First-principles data

Formula, Space group, Case, Theory, Result, observed
CTeY3, "Cmcm, #63", "(110)-oriented surface, 14.6 Å thick film", r2SCAN, surface energy 1.2 J/m², -
H4Mg2Ru, "Cmcm, #63", "manganese replacing ruthenium, 1 out of 8", PBEsol+DMFT, largest lasting moment of a d shell in the paramagnet 1.105 μB; largest instantaneous moment of a d shell 1.760 μB, -
B1 CCo, -, -, PET-OMat-S (machine-learned potential), longitudinal speed of sound in a polycrystal 7.547 km/s; transverse speed of sound in a polycrystal 3.082 km/s; elastic Debye temperature 518.9 K, -
paratellurite (O2Te), -, "(100)-oriented surface, 12.1 Å thick film", PBEsol, computed band gap 2.8 eV, "bulk O2Te (P41212): band gap = 3.58 eV (powder, 295 K, diffuse reflectance)"
Al8Cu4Yb, "Immm, #71", "neutral copper on the aluminum site (14-fold site), 26-atom cell, μ_i = μ_i(pure element)", MACE-MPA-0 (machine-learned potential), formation energy 0.0 eV, -
Mn6CN2, P-31m, -, PBEsol+DMFT, largest lasting moment of a d shell in the paramagnet 1.524 μB; largest instantaneous moment of a d shell 2.461 μB; mass enhancement of the quasiparticles 3.407, -
CdHgSSe, "Pmn21, #31", "(100)-oriented surface, 4.2 Å thick film", PBEsol, computed band gap 1.8 eV, -
Au5SrZn, -, "thin film exposing the (100) face, ~11 Å thick, outermost Au replaced by Pt", HSE06, work function 4.7 eV, -
Hg8TaZr7, "C2/m, #12", distant dopant pair, r2SCAN, density of states within about 0.4 eV of the Fermi level 0.844 states/eV per atom, -
NPtSbSr2, "P4/mmm, #123", -, HSEsol, density of states within about 0.4 eV of the Fermi level 0.213 states/eV per atom, -
NSSc2, "P63/mmc, #194", "(11-20)-oriented surface, 6.6 Å thick film", optPBE-vdW, density of states within about 0.2 eV of the Fermi level 0.567 states/eV per atom, -
AsH2InO5, "P-1, #2", "tin replacing arsenic, 1 out of 4", PBEsol, net spin moment of the cell 1 μB; largest spin moment on one atom 0.531 μB, -